DFT results

crystal & symmetry & system & functional & remark & result & observed \\
\hline
Pb₂SnMg₃As₃Sb₃ & Cm & - & PET-MAD-S 1.6 (machine-learned potential) & - & enthalpy of formation -0.25 eV per atom & - \\
HgPbSi₂P₄ & I4̄ & - & PET-OMat-S (machine-learned potential) & doubtful: it relaxed to a cell whose proportions differ from the given one's by over 8% & elastic constant C11 97.03 GPa; elastic constant C12 48.23 GPa; elastic constant C13 52.20 GPa; elastic constant C33 50.74 GPa; elastic constant C44 25.40 GPa & - \\
Pb4SSeTe2 & P4mm & - & PET-OMAD-S (machine-learned potential) & - & relative energy E_rel (reference: P4/mmm ordering) -19.65 meV/atom & - \\
HgCs & P1̄ & - & vdW-DF3-opt2 & - & DOS near E_F (about ±0.2 eV) 0.732 states/eV per atom & - \\
BiAuSrSe₃ & P2₁/m & - & PET-OMat-S (machine-learned potential) & without LO-TO splitting & highest phonon wavenumber at q = 0 (without LO–TO splitting) 174 cm⁻¹ & - \\
Cu₂Ag₅ & I4/mmm & - & EAM (force field) & - & volume 15.8 Å^3/atom & - \\
Ni₃PtPd₃Mn & P4̄m2 & on the lattice of MnFe3PtNi3 & DFT (PBEsol) & doubtful & DOS near E_F (about ±0.2 eV) 1.259 states/eV per atom; spin polarization P close to the Fermi level -8.52 %; maximum spin magnetic moment on a single atom 2.799 μB & - \\
C₂₆H₂₀N₂O₄Se₄ & C2/c & - & r²SCAN+D3(BJ) & - & average electron effective mass 2.34 m_e & - \\
α-GaF₃ & - & - & mBJ & - & average electron effective mass 0.62 m_e & - \\
ordered Si₁.₅Ge₀.₅C & C222 & at 6 GPa & DFT (PBEsol) & - & DOS near E_F (about ±0.4 eV) 0.124 states/eV per atom & - \\
Pt₅CrP & P4/mmm & spins 120° spiral & DFT (PBEsol) & - & net magnetic moment μ 0.00 μ_B/atom & - \\
Hf4VSSe9 & P3m1 & - & HSE06+D3(BJ) & - & DOS near E_F (about ±0.4 eV) 0.131 states/eV per atom; spin polarization P close to the Fermi level 54.54 %; maximum spin magnetic moment on a single atom 1.704 μB & - \\
CuNiLa₂Si₄ & Amm2 & -2.4% biaxial strain in the (001) plane & DFT (PBEsol) & - & DOS near E_F (about ±0.2 eV) 0.293 states/eV per atom; strain energy per atom 11.97 meV/atom; average in-plane normal stress (+ tensile, − compressive) -4.536 GPa & - \\
VMgO₃ & R3̄ & no spin & r²SCAN+D3(BJ)-ATM & - & DOS near E_F (about ±0.4 eV) 0.771 states/eV per atom; relative energy vs. FM start 315.1 meV per V atom & - \\
ordered Ga₀.₂₅Al₀.₇₅P₀.₅Sb₀.₅ & Cm & +3% biaxial strain in the (001) plane & HSE06 hybrid DFT & - & longest Sb bond length in the first coordination shell 2.718 Å; (001) out-of-plane strain -2.187 % & - \\
Cd₂SrP₂ & P3̄m1 & - & DFT (PBEsol) & - & theoretical minimum direct energy gap 0.774 eV & band gap = 1.29 eV (a direct gap, at 298 K, by photoluminescence, on a powder) \\